monoclinic Ge$_5$Si$_7$ (space group Cm, No. 8) was studied in PBEsol, where its volume equals 21.2 Å³ per atom.
Within r²SCAN, rhombohedral Ti$_5$C$_2$N$_3$ (space group R$\bar{3}$m, No. 166) is found to have a volume of 9.8 Å³ per atom.
hexagonal Ca$_4$Ni$_3$F$_{14}$ (space group P$\bar{6}$2m, No. 189) was studied in PBE+U, where its volume equals 12.4 Å³ per atom.
Within PET-OMAD-S (machine-learned potential), rhombohedral Ge$_3$Si$_5$ (space group R3m, No. 160) is found to have a volume of 20.9 Å³ per atom.
Within r²SCAN, hexagonal BaAu$_2$ (space group P6/mmm, No. 191) is found to have a volume of 28.2 Å³ per atom. Experiment gives BaAu2 (P6/mmm) a volume of 27.44 Å³/atom (diffraction).
Within PBE+D3, cubic LuS (space group F$\bar{4}$3m, No. 216) is found to have a volume of 26.0 Å³ per atom. In the lab, LuS (Fm-3m) shows a volume of 19.12 Å³/atom (diffraction).
Within PBE, tetragonal Sr$_2$MgWO$_6$ ((001)-plane biaxial strain: -1.2%) is found to have a volume of 12.6 Å³ per atom.
rhombohedral AuAgZn$_6$ (space group R$\bar{3}$m, No. 166) (7.5 GPa) was studied in PBE, where its volume equals 14.5 Å³ per atom.
trigonal LaLuAl$_2$O$_6$ (space group P$\bar{3}$m1, No. 164) was studied in PBE, where its volume equals 12.5 Å³ per atom.
Within EAM (force field), Ti3W2Al11 (space group P4mm) (-0.8% uniaxial strain along [110]) is found to have a volume of 16.9 Å³ per atom.
hexagonal Ta$_2$Al$_3$C$_4$ (space group P6$_3$/mmc, No. 194) ((11$\bar{2}$0)-plane biaxial strain: -2%) was studied in PBEsol, where its volume equals 10.8 Å³ per atom.
Sr2AgO4 (space group I4/mmm) was studied in PBE, where its volume equals 15.0 Å³ per atom.
In4PSb3 (space group P3m1) was studied in PBEsol, where its volume equals 32.2 Å³ per atom.
monoclinic MnCuB$_8$ (space group C2/m, No. 12) (3 GPa) was studied in PET-OMat-S (machine-learned potential), where its volume equals 7.7 Å³ per atom.
RbFeF3 (space group Pm-3m) was studied in r²SCAN (remark: not the ground state), where its volume equals 14.3 Å³ per atom.
Within PBE, orthorhombic Pt$_2$GeSi (space group Pmc2$_1$, No. 26) is found to have a volume of 16.2 Å³ per atom.
Within MACE-MPA-0 (machine-learned potential), Mg2Ni (space group I4/mcm) (at 20 GPa) is found to have a volume of 14.1 Å³ per atom. As measured, Mg2Ni (P6222) at ambient pressure has a volume of 17.25 Å³/atom (diffraction).
Within PBE, trigonal NaLiNbO$_2$ (space group P3m1, No. 156) (5 GPa) is found to have a volume of 12.0 Å³ per atom.
orthorhombic HfTi$_4$N$_5$ (space group Immm, No. 71) (4 GPa) was studied in optB88-vdW, where its volume equals 9.9 Å³ per atom.
tetragonal Tb$_2$BiO$_2$ (space group I4/mmm, No. 139) ((100)-plane biaxial strain: -1.5%) was studied in PET-OMat-S (machine-learned potential), where its volume equals 20.4 Å³ per atom.
Within PBE+D3, tetragonal Al2GaInN4 (space group #82) (pressure: 7.5 GPa) is found to have a volume of 11.5 Å³ per atom.
Within PBE, hexagonal BaSrMn$_2$O$_6$ (space group P$\bar{6}$m2, No. 187) (ferromagnetic configuration) is found to have a volume of 13.5 Å³ per atom.
monoclinic WMo$_2$GeSi$_5$ (space group Cm, No. 8) was studied in PBEsol, where its volume equals 13.6 Å³ per atom.
Within rev-vdW-DF2, MoSTe (space group R3m) (-0.8% biaxial strain in the (0001) plane) is found to have a volume of 21.0 Å³ per atom.
orthorhombic CuInAsCl (space group I2$_1$2$_1$2$_1$, No. 24) ((100)-plane biaxial strain: +1%) was studied in PET-OMat-S (machine-learned potential), where its volume equals 25.9 Å³ per atom.
Al (space group Fm-3m) (at 6 GPa) was studied in LDA, where its volume equals 14.9 Å³ per atom. Measurements on Al (Fm-3m) at ambient pressure find a volume of 16.60 Å³/atom (diffraction).
Within MS2, orthorhombic Al$_2$GaPAs$_2$ (space group Imm2, No. 44) is found to have a volume of 22.1 Å³ per atom.
Within PBEsol, monoclinic GaAl$_3$N$_4$ (space group Pm, No. 6) (ordered, space group Pm, 33% unlike pairs) is found to have a volume of 10.7 Å³ per atom.
orthorhombic Hg$_2$ZnTe$_3$ (space group Imm2, No. 44) ((010)-plane biaxial strain: +1.5%) was studied in r²SCAN, where its volume equals 33.6 Å³ per atom.
Within r²SCAN, V2AlC MAX phase (space group P63/mmc) (-1% biaxial strain in the (0001) plane) is found to have a volume of 11.7 Å³ per atom.
Within r²SCAN, half-Heusler LiMgBi is found to have a volume of 26.0 Å³ per atom.
Within MEAM (force field), body-centered cubic Pd is found to have a volume of 14.1 Å³ per atom. In the lab, Pd (Fm-3m) shows a volume of 14.71 Å³/atom (diffraction).